Computed values

Calculations on δ-TiH₂ with SevenNet-0 (machine-learned potential) yield a volume per atom of 7.2 Å³ per atom. Measurements on it find a volume of 7.25 Å³/atom (diffraction).
Calculations on a neutral P-on-As antisite (site 2 of 2) in Ga6NP3As2 (Pm) (24-atom cell, from the pure elements) with PET-OMat-S+D3(BJ) (machine-learned potential) yield a defect formation enthalpy ΔH_f of -0.30 eV.